orthorhombic Ta$_2$WMoSi$_8$ (Cmm2) | PET-OMAD-S (machine-learned potential) | cell volume per atom: 13.9 Å³ per atom
rhombohedral Ge$_3$Si$_3$N$_8$ (R$\bar{3}$m) | PET-MAD-S 1.6+D3(BJ) (machine-learned potential) | cell volume per atom: 8.9 Å³ per atom
trigonal HfV$_4$S$_5$Se$_5$ (P3m1) | PBE+D3(BJ) | cell volume per atom: 18.6 Å³ per atom
c-Si | revPBE | cell volume per atom: 20.8 Å³ per atom [lab value: volume = 20.02 Å³/atom (298 K, diffraction)]